formula	symmetry	system	method	remark	result	observed
C2SnV4Zn	P-6m2, #187	-	DFT-PBEsol	-	D(E) averaged from about 0.2 eV below to about 0.2 eV above EF 0.651 states/eV per atom; modulus of rigidity (Hill average) 105.7 GPa; Young's modulus E in the Hill approximation 262.6 GPa; elastic constant C11 321.0 GPa; elastic constant C12 99.75 GPa; elastic constant C13 101.9 GPa	-
NbRuIrCo	Pmmm	at 4.5 GPa	PET-OMat-S (machine-learned potential)	without LO-TO splitting	highest-frequency Γ mode without LO–TO splitting 214 cm^-1	-
tungsten diarsenide	P-6m2, #187	-	MACE-MPA-0 (machine-learned potential)	-	softest optical mode frequency at q = 0 (negative if unstable) 152.6 cm^-1	-
Ge7Pb3	R3m, #160	using the Sn3Ge7 cell parameters	MS-PBEl	-	calculated Eg 0.00 eV	-
Mg4S4SnTe	R3m, #160	-	optB86b-vdW	doubtful: it includes the strain energy of another functional's geometry	ΔEf -1.24 eV/atom	-
CaCu2P4	I4/mmm, #139	-	DFT (r2SCAN)	-	calculated Eg 0.00 eV	-
Br4Cl2CsRb5	C2/m, #12	-	r2SCAN+D3(BJ)	-	electron band mass 0.40 m0	-
AlO4W	C2/m, #12	+0.5% equibiaxial strain in (010)	r2SCAN-L	-	calculated minimum direct band gap 1.339 eV	-
CGeV2	R3m, #160	-	RPA@r2SCAN	-	ΔE (vs. P63/mmc phase) 31.16 meV/atom	-
titanium(IV) sulfide	C2/m, #12	-	DFT-PBEsol	-	volume per atom 18.2 Å^3/atom	TiS2 (P-3m1): volume 18.96 Å³/atom (diffraction)
Ba2BiO6Sn	Fm-3m, #225	-	OFR2	-	volume per atom 15.3 Å^3/atom	-
LiORb	P4/nmm, #129	using the KLiO cell parameters	B3PW91	-	calculated minimum direct band gap 5.076 eV	-
HIN2Sr4	R-3m, #166	-	DFT (r2SCAN)	-	softest optical mode frequency at q = 0 (negative if unstable) 41.70 cm^-1; average ε∞ 5.050; orientationally averaged refractive index in the long-wavelength limit 2.247; birefringence (ne − no) -0.020	-
AuIn5Y	P4/mmm, #123	-	DFT-PBEsol	-	ΔEf -0.33 eV/atom	-
BrC3N	P2_1/m, #11	-	rVV10	doubtful: it relaxed to a cell whose proportions differ from the given one's by over 8%; without LO-TO splitting	highest-frequency Γ mode without LO–TO splitting 2267 cm^-1	-
ordered Mg0.75Zn0.25O	Pmm2, #25	-1.5% equibiaxial strain in (001)	mTASK	-	calculated Eg 3.85 eV	-
tritantalum pentanitride	Cmcm, #63	+0.75% equibiaxial strain in (010)	DFT-PBEsol	without LO-TO splitting	highest-frequency Γ mode without LO–TO splitting 878 cm^-1	Ta3N5 (orthorhombic Ta3N5, Cmcm): highest zone-centre phonon 910 cm⁻¹ (film, 300 K, Raman spectroscopy)
F6InSb	R-3, #148	-	DFT (r2SCAN)	doubtful; without LO-TO splitting	highest-frequency Γ mode without LO–TO splitting 539 cm^-1	-
Ta5Ru3	Cmmm	-	WC	doubtful: it includes the strain energy of another functional's geometry	ΔEf -0.29 eV/atom	-
Co2IrTi	P4/mmm, #123	using the TiIrPt2 cell parameters	r2SCAN+SOC	doubtful	D(E) averaged from about 0.2 eV below to about 0.2 eV above EF 0.671 states/eV per atom; largest single-site spin moment (m_max) 1.819 Bohr magnetons; maximum absolute local orbital moment 0.077 Bohr magnetons	-
Ge2LaNi	R-3m, #166	-	hybrid DFT (HSE06)	-	volume per atom 19.4 Å^3/atom	-
Sr2Zn	I4/mmm, #139	-	SevenNet-l3i5 (machine-learned potential)	-	bulk modulus 20 GPa	-
AlGa2Pt2	P-3m1, #164	-	DFT-PBEsol	-	bulk modulus 157 GPa	-
KNaCa2F2Br4	Amm2	-	DFT (r2SCAN)	without LO-TO splitting	highest-frequency Γ mode without LO–TO splitting 435 cm^-1	-
BaSb2O6	P4/mmm	-2% biaxial strain in the (001) plane	DFT (r2SCAN)	-	D(E) averaged from about 0.2 eV below to about 0.2 eV above EF 0.122 states/eV per atom; total energy per atom referenced to zero strain 12.88 meV/atom; ⟨σ∥⟩ (tension positive) -7.621 GPa	-
CoITe	Pmmn, #59	at 1 GPa	hybrid DFT (HSE06)	-	calculated Eg 0.00 eV	-
H2SSn	Cm, #8	-	hybrid DFT (HSE06)	-	calculated minimum direct band gap 3.174 eV	-
ordered Zn0.25Cd0.75S	I-42m, #121	-	SCAN	-	calculated minimum direct band gap 1.631 eV	-
MgHgF4	P4/mmm	-	DFT-PBEsol	without LO-TO splitting	highest-frequency Γ mode without LO–TO splitting 425 cm^-1	-
Ga4AlAs4N	P1	-	DFT-PBEsol	doubtful	static dielectric constant ε0 16.0	-
Hg4CdSeTe4	R3m	-	PET-OMAD-S (machine-learned potential)	-	elastic constant C44 10.14 GPa; Poisson's ratio νH in the Hill approximation 0.371; longitudinal wave speed cL in a polycrystal 2.781 km s⁻¹; transverse sound velocity vt of the polycrystalline aggregate 1.261 km s⁻¹; Debye temperature ΘD from the average sound velocity 131.5 K	-
Ti2MoAl	P4/mmm	-	MS2	-	D(E) averaged from about 0.2 eV below to about 0.2 eV above EF 0.639 states/eV per atom; ⟨vF⟩ 3.641 10⁵ m/s	-